First-principles data

PBE run on sphalerite ZnTe, +1.6% uniaxial strain along [001], other dimensions held (remark: doubtful) finished: mean high-frequency relative permittivity = 9.238 [experiment: unstrained ZnTe (F-43m): electronic permittivity = 7.28 (300 K)]
PBEsol run on tetragonal ordered AlAs0.25Sb0.75 (space group I-42m), +2.4% biaxial strain in the (001) plane, other dimensions held (remark: doubtful) finished: mean high-frequency relative permittivity = 12.13, long-wavelength refractive index n_∞ averaged over polarisation directions = 3.483
PBE+D2 run on wurtzite AlAs (space group P63mc) finished: mean high-frequency relative permittivity = 9.374 [experiment: AlAs (sphalerite, F-43m): electronic permittivity = 8.16 (extrapolated to high frequency)]
PBE run on HfZr3O8 (space group P-4m2) finished: mean high-frequency relative permittivity = 5.371, long-wavelength refractive index n_∞ averaged over polarisation directions = 2.317, refractive index difference n_e − n_o = -0.148
PBE run on CuAu-ordered GaAlAs2 (space group P-4m2) (remark: doubtful) finished: mean high-frequency relative permittivity = 12.11, long-wavelength refractive index n_∞ averaged over polarisation directions = 3.479
PBE run on rutile SnO2 (space group P42/mnm), +1% biaxial strain in the (001) plane (remark: doubtful) finished: mean high-frequency relative permittivity = 4.936 [experiment: unstrained SnO2 (rutile, P42/mnm): electronic permittivity = 3.9]
PBEsol run on wurtzite GaP, +1% uniaxial strain along [11-20] (remark: doubtful) finished: mean high-frequency relative permittivity = 10.40, long-wavelength refractive index n_∞ averaged over polarisation directions = 3.226 [experiment: unstrained GaP (F-43m): refractive index = 3.36 (at 640 nm); unstrained GaP (zincblende, F-43m): electronic permittivity = 9 (298 K)]
PBE run on chalcopyrite BeSiAs2 (remark: doubtful) finished: mean high-frequency relative permittivity = 10.91, long-wavelength refractive index n_∞ averaged over polarisation directions = 3.303
r2SCAN run on Sc3GaN4 (space group C2/m) finished: mean high-frequency relative permittivity = 8.710
r2SCAN run on β-Ge3N4 (space group P63/m) finished: mean high-frequency relative permittivity = 4.808
PBEsol run on K4CdP2 (space group R-3m) (remark: doubtful) finished: mean high-frequency relative permittivity = 4.976, long-wavelength refractive index n_∞ averaged over polarisation directions = 2.231
PBEsol run on cubic KH (space group Fm-3m) finished: mean high-frequency relative permittivity = 2.854, long-wavelength refractive index n_∞ averaged over polarisation directions = 1.689, refractive index difference n_e − n_o = 0.000 [experiment: refractive index = 1.453 (cubic, at 589 nm)]
RPBE run on 3C-SiC finished: mean high-frequency relative permittivity = 7.034, long-wavelength refractive index n_∞ averaged over polarisation directions = 2.652, refractive index difference n_e − n_o = 0.000 [experiment: electronic permittivity = 6.52 (3C, index squared extrapolated to zero photon energy, refractive index extrapolation), refractive index = 2.7104 (cubic, at 467 nm, 300 K, high purity, defect free); SiC (phase not stated): size of the birefringence = 0.043 (visible)]
PBE run on cubic SrTiO3, +1% biaxial strain in the (001) plane finished: mean high-frequency relative permittivity = 6.239 [experiment: unstrained SrTiO3 (perovskite, Pm-3m): electronic permittivity = 5.2]
PBEsol+U run on hexagonal ordered PbS0.25Se0.75 (space group P-6m2) (remark: doubtful) finished: mean high-frequency relative permittivity = 11.17, long-wavelength refractive index n_∞ averaged over polarisation directions = 3.342
r2SCAN run on β-Si3N4, started as P63 finished: mean high-frequency relative permittivity = 4.038 [experiment: electronic permittivity = 4]
PBEsol run on orthorhombic CsAgO (space group Cmcm) finished: mean high-frequency relative permittivity = 3.780, long-wavelength refractive index n_∞ averaged over polarisation directions = 1.944
PBE+D3(BJ) run on monoclinic NbSe2Br2 (space group C2/m), +2.4% biaxial strain in the (001) plane (remark: doubtful) finished: mean high-frequency relative permittivity = 7.230, long-wavelength refractive index n_∞ averaged over polarisation directions = 2.689
PBEsol run on trigonal InGaAlN3 (space group P3m1) (remark: doubtful) finished: mean high-frequency relative permittivity = 6.421
PBE run on tetragonal TlRbH2 (space group P4/mmm) (remark: doubtful) finished: mean high-frequency relative permittivity = 6.849, long-wavelength refractive index n_∞ averaged over polarisation directions = 2.617
PBEsol run on monoclinic InSc2BN4 (space group Cm), +1.5% biaxial strain in the (010) plane (remark: doubtful) finished: mean high-frequency relative permittivity = 8.364, long-wavelength refractive index n_∞ averaged over polarisation directions = 2.892
PBE+D3(BJ) run on hexagonal MoSSe (space group P-6m2), +1% biaxial strain in the (0001) plane (remark: doubtful) finished: mean high-frequency relative permittivity = 13.92
PBEsol run on ScH3O3 (space group P63), on the lattice of YH3O3 finished: mean high-frequency relative permittivity = 3.861, long-wavelength refractive index n_∞ averaged over polarisation directions = 1.965, refractive index difference n_e − n_o = 0.077
PBEsol run on rhombohedral ordered Ga0.5Al0.5P (space group R3m), on the lattice of GaAlAs2 (remark: doubtful) finished: mean high-frequency relative permittivity = 10.29, long-wavelength refractive index n_∞ averaged over polarisation directions = 3.208